Task: estimate the GGA-PBE result for PtNi3Si4 (space group R3).
Answer: density of states within about 0.2 eV of the Fermi energy 0.407 states/eV per atom

Task: estimate the GGA-PBE result for CsCl-type AuY (remark: without LO-TO splitting).
Answer: highest-frequency Γ mode without LO–TO splitting 96 cm^-1

Task: estimate the PBE+D3(BJ) result for ordered SnS1.25Se0.75 (space group P3m1) (under biaxial strain of +0.8% in the (0001) plane).
Answer: average electron effective mass 0.32 m_e

Q: What does GGA-PBE give for SiGeO4 (space group P21) (+1.5% biaxial strain in the (001) plane)?
A: The mean atomic volume is 16.5 Å³ per atom.

Q: What does GGA-PBE give for Ti2LaKO6 (space group Fm-3m) (remark: doubtful)?
A: The E_f is -3.01 eV/atom.

Task: estimate the r²SCAN result for Ba2ZrTiO6 (space group P4mm) (started as Cm).
Answer: calculated smallest direct gap 2.925 eV

Task: estimate the GGA-PBEsol result for MnMo (space group Cmmm).
Answer: E_f 0.12 eV/atom

Task: estimate the r²SCAN result for TiLi4CO6 (space group C2) (under biaxial strain of -1% in the (001) plane).
Answer: first-shell O bond distance (max.) 1.932 angstrom and out-of-plane strain normal to (001) 1.478 %

Q: What does GGA-PBE give for Na2WO4 (space group Fd-3m) (+2.4% biaxial strain in the (001) plane, other dimensions held)?
A: The hole effective mass (harmonic mean over directions) is 4.427 m_e, the strain energy Es is 5.013 meV per atom and the mean biaxial stress (tension positive) is 2.439 GPa.

Task: estimate the GGA-PBE result for VRbCl3 (space group P6_3/mmc) (under biaxial strain of +1.5% in the (0001) plane).
Answer: maximum local spin moment 2.607 μ_B, strain energy Es 0.865 meV per atom and mean biaxial stress (tension positive) 0.455 GPa
Experiment gives unstrained VRbCl3 (P63/mmc) an ordered moment of 2.3 μB (for V, extrapolated to 0 K).

Task: estimate the GGA-PBE result for CrNiAs (space group P-62m) (-3.6% biaxial strain in the (0001) plane) (remark: doubtful).
Answer: density of states within about 0.2 eV of the Fermi energy 0.556 states/eV per atom and strain energy Es 22.83 meV per atom

Q: What does GGA-PBEsol give for Sc3CoC4 (space group Immm) (-3% uniaxial strain along [100])?
A: The mean atomic volume is 10.7 Å³ per atom.
In the lab, unstrained Sc3CoC4 (Immm) shows a volume of 11.11 Å³/atom (293 K, diffraction).

Task: estimate the rev-vdW-DF2 result for ordered W0.25Mo0.75Se2 (space group P-6m2) (under biaxial strain of +0.5% in the (0001) plane).
Answer: strain energy Es 0.595 meV per atom and mean biaxial stress (tension positive) 1.050 GPa

Task: estimate the r2SCAN+rVV10 result for PbSnO2 (space group P4mm) (remark: without LO-TO splitting).
Answer: highest-frequency Γ mode without LO–TO splitting 457 cm^-1

Task: estimate the GGA-PBE result for ordered Hf0.25Zr0.75O2 (space group I-42m) (under biaxial strain of +1.6% in the (110) plane).
Answer: calculated bandgap energy 4.17 eV

Task: estimate the BLYP result for B82 InNi2 (at a pressure of 4 GPa) (remark: doubtful: the average over energy may be far from the value at the Fermi level itself, and can even change the other way).
Answer: density of states within about 0.2 eV of the Fermi energy 0.619 states/eV per atom